{"compound": "SrFeCr2O8 (strontium iron chromium oxide)", "space_group": "C2/m", "method": "r2SCAN+U", "volume [Å³/atom]": 15}
{"compound": "B2 GdCd", "method": "r2SCAN", "volume [Å³/atom]": 27}
{"compound": "Rh6In2C (rhodium indium carbide)", "space_group": "Fm-3m", "method": "r2SCAN", "volume [Å³/atom]": 14}
{"compound": "Mn2FeB2", "space_group": "P4/mbm", "method": "r2SCAN", "volume [Å³/atom]": 9}
{"compound": "Fr4MnSb2Cl12", "space_group": "R-3m", "method": "r2SCAN+U+rVV10", "volume [Å³/atom]": 31}
{"compound": "Co4Ni5 intermetallic", "space_group": "I4/mmm", "method": "r2SCAN", "volume [Å³/atom]": 11}
{"compound": "HfZrMnFe intermetallic", "space_group": "F-43m", "method": "r2SCAN", "volume [Å³/atom]": 18}
{"compound": "CaLaMg2Sn2", "space_group": "P-3m1", "method": "r2SCAN", "volume [Å³/atom]": 27}
{"compound": "Ba5P4 (barium phosphide)", "space_group": "Pnma", "method": "r2SCAN+rVV10", "volume [Å³/atom]": 32, "experimental value": "volume = 32.10 Å³/atom (diffraction)"}
{"compound": "C10H10Cl2N2O4", "space_group": "P21/c", "method": "r2SCAN+rVV10", "volume [Å³/atom]": 9}
{"compound": "BaCaPt", "space_group": "P4/nmm", "method": "r2SCAN", "volume [Å³/atom]": 31}
{"compound": "LaNiAl intermetallic", "space_group": "Pnma", "method": "r2SCAN", "volume [Å³/atom]": 20}
{"compound": "Y2CuAl intermetallic", "space_group": "Fm-3m", "method": "r2SCAN", "volume [Å³/atom]": 23}
{"compound": "Li2BeSiS4", "space_group": "I-4", "method": "r2SCAN", "volume [Å³/atom]": 18}
{"compound": "Li2Ti2Ir2GaSi", "space_group": "P-4m2", "method": "r2SCAN", "volume [Å³/atom]": 14}
{"compound": "Hf3Cu intermetallic", "space_group": "P4/mmm", "method": "r2SCAN", "volume [Å³/atom]": 19}
{"compound": "Fr2Np3O8(TeO3)2", "space_group": "P-1", "method": "r2SCAN+U", "volume [Å³/atom]": 20}
{"compound": "La5MnOs3O16 (lanthanum manganese osmium oxide)", "space_group": "P-1", "method": "r2SCAN+U", "volume [Å³/atom]": 13}
{"compound": "NaCuSbTe3", "space_group": "P21/m", "method": "r2SCAN+rVV10", "volume [Å³/atom]": 29}
{"compound": "AcMgSnBr (actinium magnesium tin bromide)", "space_group": "R-3m", "method": "r2SCAN+rVV10", "volume [Å³/atom]": 33}
{"compound": "YCu4ZnGa2", "space_group": "R-3m", "method": "r2SCAN", "volume [Å³/atom]": 15}
{"compound": "BaAuGa2Ge (barium gold gallium germanide)", "space_group": "P4mm", "method": "r2SCAN", "volume [Å³/atom]": 23}
{"compound": "SrSc4Ag5 intermetallic", "space_group": "P4/mmm", "method": "r2SCAN", "volume [Å³/atom]": 21}
{"compound": "NaCuF2", "space_group": "R-3m", "method": "r2SCAN", "volume [Å³/atom]": 14}